GeN4Si2 in Cc, no. 9 was studied in HSE06@PBE, where its computed widest gap in the density of states around E_F equals 4.728 eV and its computed energy gap between occupied and unoccupied states equals 4.728 eV.

Within PBE0@PBE, Sb at the Sn position in tetragonal F2Sn (1/8 substitution) is found to have a computed widest gap in the density of states around E_F of 2.228 eV, a computed energy gap between occupied and unoccupied states of 1.907 eV, a net μ_spin per cell of 1 μ_B and a maximum site-projected spin moment of 0.265 μ_B.

Within r2SCAN meta-GGA, Pb at the Ge position in Ca4GeN4 in P21/c, no. 14 (1/4 substitution) is found to have a computed widest gap in the density of states around E_F of 1.630 eV and a computed energy gap between occupied and unoccupied states of 1.630 eV.

Within PBE+D3, Zn substituting for Ga in InGaS2 in P-3m1 (under +0.75% of biaxial strain in the (0001) plane, 25% Zn) is found to have a computed widest gap in the density of states around E_F of 0.323 eV and a computed energy gap between occupied and unoccupied states of 0.000 eV.

A neutral Cu-on-Ag antisite in AgCuI2 (silver copper iodide) in P3m1, no. 156 (36-atom simulation cell) was studied in HSE06 hybrid DFT, where its computed widest gap in the density of states around E_F equals 2.532 eV and its computed energy gap between occupied and unoccupied states equals 2.532 eV.

Within HSE06@PBE, gamma-InSe is found to have a computed widest gap in the density of states around E_F of 0.866 eV and a computed energy gap between occupied and unoccupied states of 0.866 eV. As measured, it has a band gap of 1.35 eV (layered bulk crystal, polytype not specified, optical transmission).

Mg2ZnO3 (magnesium zinc oxide) in Immm, no. 71 (+1.5% in-plane biaxial strain, (001)-oriented (pseudocubic {110})) was studied in HSE06 hybrid DFT, where its computed widest gap in the density of states around E_F equals 4.571 eV and its computed energy gap between occupied and unoccupied states equals 4.571 eV.

A neutral missing O atom in a sheet of CdH2O2 (35-atom simulation cell) was studied in PBE0@PBE, where its computed widest gap in the density of states around E_F equals 4.587 eV and its computed energy gap between occupied and unoccupied states equals 4.587 eV.

A neutral Ge-on-Si antisite (site 1 of 4) in GeSi4 in C2/m (30-atom cell) was studied in HSE06@PBE, where its computed widest gap in the density of states around E_F equals 1.258 eV and its computed energy gap between occupied and unoccupied states equals 1.258 eV. In experiments on Si0.8Ge0.2 (alloy, amorphous), the optical gap is 1.62 eV (film, hydrogenated (a-Si1-xGex:H), glow discharge).

Within HSE06@PBE, a neutral missing O atom (4-fold site) in ZrO2 (zirconium oxide) in Pca21, no. 29 (24-atom simulation cell) is found to have a computed widest gap in the density of states around E_F of 3.267 eV and a computed energy gap between occupied and unoccupied states of 1.952 eV. As measured, undoped ZrO2 (phase not stated) has a band gap of 5.8 eV (indirect).

S at the Se position (next to 1 Mg and 3 Y) in ordered Y2Mg0.5Zn0.5Se4 in I-4m2, no. 119 (1/16 substitution) was studied in PBE0@PBE, where its computed widest gap in the density of states around E_F equals 2.304 eV and its computed energy gap between occupied and unoccupied states equals 2.304 eV.

Within DFT (PBEsol), N at the S position in MnS (manganese sulfide) in R-3m, no. 166 (1/14 substitution) is found to have a computed widest gap in the density of states around E_F of 0.489 eV and a computed energy gap between occupied and unoccupied states of 0.000 eV.

Within DFT-LDA, a neutral missing Te atom (site 1 of 6) in ordered Sb2Se1.5Te1.5 in Pm, no. 6 (40-atom simulation cell) is found to have a computed widest gap in the density of states around E_F of 0.264 eV and a computed energy gap between occupied and unoccupied states of 0.264 eV. In the lab, undoped Sb2Se1.5Te1.5 (alloy) shows an optical gap of 0.09 eV (optical properties).

Within rSCAN, Al2AsInP2 in P3m1, no. 156 is found to have a computed widest gap in the density of states around E_F of 1.049 eV and a computed energy gap between occupied and unoccupied states of 1.049 eV.

A neutral Al-on-Ga antisite (site 1 of 2) in ordered Sc0.25Ga0.5Al0.25N in P3m1, no. 156 (32-atom simulation cell) was studied in HSE06 hybrid DFT, where its computed widest gap in the density of states around E_F equals 3.727 eV and its computed energy gap between occupied and unoccupied states equals 3.727 eV.

A neutral missing N atom (next to 2 Ge and 1 Si) in ordered Ge1.5Si1.5N4 in P-6, no. 174 (28-atom simulation cell) was studied in RPBE, where its computed widest gap in the density of states around E_F equals 1.291 eV and its computed energy gap between occupied and unoccupied states equals 0.000 eV.

Si at the P position (site 1 of 3) in ordered GaP0.75As0.25 in Cm, no. 8 (8.33% Si doping) was studied in r2SCAN meta-GGA, where its computed widest gap in the density of states around E_F equals 1.398 eV and its computed energy gap between occupied and unoccupied states equals 0.000 eV. Experimentally, GaP0.75As0.25 (alloy, F-43m) has a band gap of 2.12 eV (300 K, indirect, single-crystal epitaxial film, optical measurement).

Si at the Ga position in ordered In0.5Ga0.25Al0.25N in I-4, no. 82 (1/4 substitution) was studied in DFT (PBE), where its computed widest gap in the density of states around E_F equals 0.938 eV and its computed energy gap between occupied and unoccupied states equals 0.000 eV.

Within mBJ, Sn at the Al position (site 2 of 2) in GaAl2N3 (gallium aluminum nitride) in P3m1, no. 156 (1/8 substitution) is found to have a computed widest gap in the density of states around E_F of 3.067 eV and a computed energy gap between occupied and unoccupied states of 0.000 eV. In experiments on GaAl2N3 (alloy, P63mc), the band gap is 4.87 eV (film, optical transmittance and reflectance).

Within DFT-LDA, GeSi2 in P3m1, no. 156 is found to have a computed widest gap in the density of states around E_F of 0.544 eV and a computed energy gap between occupied and unoccupied states of 0.544 eV.

Ge3SiO8 in C2 was studied in DFT (PBE), where its computed widest gap in the density of states around E_F equals 3.636 eV and its computed energy gap between occupied and unoccupied states equals 3.636 eV.

Within DFT (PBE), Mg substituting for Ga in In3GaO6 in R3 (1 in 4) (remark: doubtful: the moment doesn't fit the electron count, so bands are partly filled on this k-mesh) is found to have a computed widest gap in the density of states around E_F of 1.296 eV and a computed energy gap between occupied and unoccupied states of 0.000 eV.

Within HSE06@PBE, tetragonal AgGaS2 is found to have a computed widest gap in the density of states around E_F of 2.209 eV and a computed energy gap between occupied and unoccupied states of 2.209 eV. In the lab, it shows a band gap of 2.73 eV.

O4SiZr in Imm2, no. 44 was studied in DFT (PBEsol), where its computed widest gap in the density of states around E_F equals 4.988 eV and its computed energy gap between occupied and unoccupied states equals 4.988 eV. Experimentally, O4SiZr (amorphous) has a band gap of 6.0 eV.

Within DFT (PBE), In at the Ga position (site 3 of 5) in Ga5AlAs6 (gallium aluminum arsenide) in P3m1, no. 156 (1/20 substitution) is found to have a computed widest gap in the density of states around E_F of 0.453 eV and a computed energy gap between occupied and unoccupied states of 0.453 eV.

InAl2As3 in C222 was studied in HSE06 hybrid DFT, where its computed widest gap in the density of states around E_F equals 1.984 eV and its computed energy gap between occupied and unoccupied states equals 1.984 eV.

trirutile-type MgO6Ta2 was studied in PBEsol+U, where its computed widest gap in the density of states around E_F equals 2.691 eV and its computed energy gap between occupied and unoccupied states equals 2.691 eV. Experimentally, it has an optical gap of 4.28 eV (at an unstated temperature, from the absorption edge in transmission, on a single crystal).

orthorhombic CaH2 was studied in PW91, where its computed widest gap in the density of states around E_F equals 3.037 eV and its computed energy gap between occupied and unoccupied states equals 3.037 eV.

Within HSE06@PBE, a neutral missing O atom (site 6 of 6) in GaAlO3 (gallium aluminum oxide) in P1, no. 1 (30-atom simulation cell) is found to have a computed widest gap in the density of states around E_F of 3.852 eV and a computed energy gap between occupied and unoccupied states of 3.852 eV. Measurements on GaAlO3 (alloy, R-3c) find a band gap of 6.45 eV (film, XPS energy-loss onset).

Cd substituting for Ga (site 4 of 4) in a sheet of Ga4Se3S (1 in 16) was studied in HSE06 hybrid DFT, where its computed widest gap in the density of states around E_F equals 1.803 eV, its computed energy gap between occupied and unoccupied states equals 0.839 eV, its net μ_spin per cell equals 1 μ_B and its maximum site-projected spin moment equals 0.168 μ_B.

Ca at the Na position in elpasolite Cs2F6InNa (1/4 substitution) was studied in r²SCAN+rVV10, where its computed widest gap in the density of states around E_F equals 5.621 eV and its computed energy gap between occupied and unoccupied states equals 0.000 eV.

Within PBE+D3, a neutral Bi vacancy in a sheet of Bi2Se3 (35-atom cell) (remark: doubtful: the moment doesn't fit the electron count, so bands are partly filled on this k-mesh) is found to have a computed widest gap in the density of states around E_F of 1.066 eV and a computed energy gap between occupied and unoccupied states of 0.000 eV.